Computed values

PET-MAD-S 1.6 (machine-learned potential) predicts that CoNiGeSi [Pmc21] has an average volume per atom of 12.3 Å3/atom.
Tersoff (force field) predicts that GeSi5 [P3m1] (under uniaxial strain of -2% in the [0001] direction) has an average volume per atom of 20.2 Å3/atom.
SevenNet-l3i5 (machine-learned potential) gives CoNi4Si10 [I4/mmm] (-2% uniaxial strain along [100]) an average volume per atom of 13.2 Å3/atom.
MACE-MPA-0 (machine-learned potential) predicts that VCoNiSi6 [I4mm] ((001) in-plane biaxial strain of +1%) has an average volume per atom of 14.0 Å3/atom.
PET-OMat-S (machine-learned potential) gives TaMnP [P4/nmm] an average volume per atom of 13.3 Å3/atom.
SevenNet-l3i5 (machine-learned potential) gives Ba3SrZr2O8 [Amm2] (under uniaxial strain of +1.5% in the [001] direction) an average volume per atom of 17.3 Å3/atom.
SevenNet-0 (machine-learned potential) predicts that SrFeNO2 [P4/mmm] ((001) in-plane biaxial strain of -1%) has an average volume per atom of 11.7 Å3/atom.
PET-OMat-S (machine-learned potential) predicts that Sr2Ag2SiGe [Pmm2] (remark: doubtful: it relaxed to a cell whose proportions differ from the given one's by over 8%) has an average volume per atom of 25.4 Å3/atom.
GGA-PBEsol predicts that YPaO4 [I41/amd] has an average volume per atom of 12.6 Å3/atom.
PET-OMat-S (machine-learned potential) gives Zn5S4Te [I-4m2] an average volume per atom of 21.9 Å3/atom.
GGA-PBE predicts that cubic perovskite SrRuO3 (remark: not the ground state) has an average volume per atom of 12.5 Å3/atom. In experiments on SrRuO3 (Pnma), the volume is 12.08 Å³/atom (diffraction).
PET-OMat-S (machine-learned potential) predicts that W4Mo3 [Fmmm] ((001) in-plane biaxial strain of +1%) has an average volume per atom of 16.2 Å3/atom.
bond-order (force field) predicts that Cd3SeTe2 [P3m1] has an average volume per atom of 31.8 Å3/atom.
MACE-MPA-0 (machine-learned potential) predicts that LaLuO3 [P21/m] has an average volume per atom of 14.6 Å3/atom.
GGA-PBE gives Pb2SnTiO6 [Fm-3m] (external pressure of 3 GPa) an average volume per atom of 13.2 Å3/atom.
GGA-PBEsol gives 33R-SiC [R3m] an average volume per atom of 10.5 Å3/atom. Experiment gives SiC (P3m1) a volume of 10.33 Å³/atom (diffraction).